First-principles data

Task: estimate the LAK result for hcp Tc.
Answer: V/N 14.8 Å^3/atom
In the lab, it shows a volume of 14.30 Å³/atom (diffraction).

Q: What does GFN1-xTB (tight binding) give for CuAu-ordered In0.5Ga0.5P (space group P-4m2)?
A: The V/N is 24.1 Å^3/atom.